At the PBE level, MnRu₃ (#123) shows a volume per atom of 13.4 Å^3/atom.

According to MACE-MPA-0+D3(BJ) (machine-learned potential), MgGeO₃ (#99) (remark: without LO-TO splitting) has a top zone-centre optical mode of 729 cm⁻¹. As measured, MgGeO3 (R-3) has a highest zone-centre phonon of 722 cm⁻¹ (powder, Raman and infrared spectroscopy).

At the PET-OMat-S (machine-learned potential) level, CuPt-ordered GaP₀.₅As₀.₅ (#160) (lattice fixed to that of Al₂PAs) shows a c44 of 37.92 GPa, a νH of 0.239, a polycrystalline longitudinal elastic wave velocity vl of 5.201 km s⁻¹, a transverse sound velocity vt of the polycrystalline aggregate of 3.045 km s⁻¹ and a ΘD (elastic) of 357.8 K.

According to PET-OMat-S (machine-learned potential), ordered Ta₀.₅Nb₀.₅B (#11) (ordering with P21/m symmetry, 40% of pairs unlike) has an energy relative to the Amm2 ordering of 0.334 meV atom⁻¹.

At the PBEsol level, AlGa3P4 (P-43m) (-1.2% biaxial strain in the (001) plane) shows a CBM effective mass of 0.31 m₀.

At the PBE level, LiCaAlF6 (P-31c) shows a static dielectric constant ε0 of 6.8.

According to LDA, BaCa2Bi2 (P-3m1) has a formation energy per atom of -0.98 eV atom⁻¹.

According to MACE-MPA-0 (machine-learned potential), Ba₂SrTi₃O₉ (#25) (+2% axial strain in the [010] direction) has a volume per atom of 13.1 Å^3/atom.

At the PBE level, L12 NiAu₃ (+1.5% axial strain in the [110] direction) (remark: doubtful) shows a density of states within about 0.2 eV of the Fermi energy of 0.628 states/eV per atom and a Fermi-surface average of vF of 4.989 10⁵ m/s.

At the r²SCAN level, Sn2ZrSiGe4 (Pm) shows a density ρ of 4.939 g/cm3, a mean NN distance of 2.547 angstrom, an a of 7.076 angstrom, a cell parameter along the b axis of 4.196 angstrom, a unit cell dimension c of 7.330 angstrom and a conventional unit cell angle β of 90.91 °.

According to PET-OMat-S+D3(BJ) (machine-learned potential), Ga₂Al₂BP₅ (#160) (-1.5% axial strain in the [112̄0] direction) has a volume per atom of 18.3 Å^3/atom.

According to PBE+U, ordered ZnSe₀.₅Te₀.₅ (#156) has a calculated band-gap energy of 0.65 eV. Experimentally, ZnSe0.5Te0.5 (alloy, F-43m) has a band gap of 2.12 eV.